cubic indium nitride, [110]–[001] shear strain: +2.25%
functional: DFT-HSE06
computed bandgap energy: 0.49 eV
experiment: unstrained InN (zincblende, F-43m): band gap 0.61 eV (direct)

monoclinic Zn$_{8}$AlGa in C2/m, no. 12, under biaxial strain of -1.5% in the (001) plane, other dimensions fixed
functional: DFT-HSE06
remark: doubtful: it relaxed to a cell whose proportions differ from the given one's by over 8%
computed bandgap energy: 0.00 eV

cubic Ti$_{3}$Ir in Fm$\bar{3}$m, no. 225
functional: r2SCAN+D3(BJ)-ATM
remark: not the ground state
computed bandgap energy: 0.00 eV
experiment: Ti3Ir (Pm-3n): band gap 0 eV (a metal, no gap)

orthorhombic aluminum tetraoxycarbide (Al$_{4}$CO$_{4}$) in Cmc2$_{1}$, no. 36, uniaxially strained by +1% along [001]
functional: HSE06@PBE
computed bandgap energy: 5.09 eV